We ran PBEsol on SrCdF4 (P4/nmm) and found that its electron effective mass is 0.57 electron masses. We ran PBEsol on KTiO3 (P4mm) and found that its volume is 14.7 Å³ per atom. When a sheet of HfZrS4 is calculated with r2SCAN, the lattice constant a is 3.665 Å, the lattice constant b is 12.69 Å, the mean distance to the nearest neighbour is 2.548 Å, the height between the outermost atoms is 2.889 Å, the shortest distance from Zr to its first shell of neighbours is 2.565 Å and the longest distance from Zr to its first shell of neighbours is 2.572 Å. We ran PET-OMat-S (machine-learned potential) on ZnSnPAs (Pmm2) (under uniaxial strain of +1% in the [010] direction, other dimensions fixed) and found that its lowest optical phonon at the zone centre (negative if imaginary) is 68.46 cm⁻¹. We ran TPSS on NbW2ReS8 (Pmm2) (-2.4% (010) biaxial strain) and found that its calculated band gap is 0.00 eV. We ran PBEsol on Zn7S4Se3 (R3m) ((0001)-plane biaxial strain: +2.4%, cell clamped out of plane) and found that its energy relative to the unstrained cell is 11.50 meV/atom and its mean in-plane stress, positive in tension is 3.742 GPa. We ran PBE+D3(BJ) on Bi2Sb2Se3Te3 (R3m) (-2% [1-100] uniaxial strain) (remark: doubtful: the gap is so narrow that the bands may be inverted) and found that its hole mass (harmonic mean over directions) is 0.170 m_e. When cubic cesium lead tribromide (-1.5% [110] uniaxial strain) is calculated with r2SCAN, the hole mass (harmonic mean over directions) is 0.173 m_e, the energy relative to the unstrained cell is 0.516 meV/atom and the uniaxial stress, positive in tension is -0.250 GPa. As measured, unstrained CsPbBr3 (Pnma) has a hole mass of 0.24 m_e (single crystal, angle-resolved photoelectron spectroscopy). We ran vdW-DF-C09 on A15 Cr3Pt (Pm-3n) (started as P42/mmc) (remark: doubtful: it includes the strain energy of another functional's geometry) and found that its energy relative to the P63/mmc structure is -12.05 meV/atom. When SbNbO4 (P21/c) (started as P-1) is calculated with r2SCAN, the volume is 14.0 Å³ per atom. Experiment gives SbNbO4 (Pna21) a volume of 13.47 Å³/atom (diffraction). We ran LDA+SOC on RuSi2 (Fm-3m) and found that its density of states at the Fermi level is 0.840 states/eV per atom and its mean Fermi velocity is 5.071 10⁵ m/s. We ran r2SCAN on FeNi2Ge (P4/mmm) (-2% biaxial strain in the (001) plane) (remark: not the ground state) and found that its magnetic moment is 0.77 μB per atom. We ran GFN1-xTB (tight binding) on PbSi4Ge5 (I-4m2) and found that its volume is 24.7 Å³ per atom. When Cs2HfZrBr6 (P-3m1) is calculated with RPBE, the formation energy is -1.60 eV per atom. When anatase titania (I4_1/amd) is calculated with PBE, the electron effective mass is 0.61 electron masses. When it is measured, the electron mass is 1 m_e (anatase, approximate). We ran rev-vdW-DF2 on 2H-tungsten telluride ((0001)-plane biaxial strain: -4.5%, cell clamped out of plane) and found that its mean distance to the nearest neighbour is 2.718 Å, its shortest distance from W to its first shell of neighbours is 2.718 Å and its longest distance from W to its first shell of neighbours is 2.718 Å.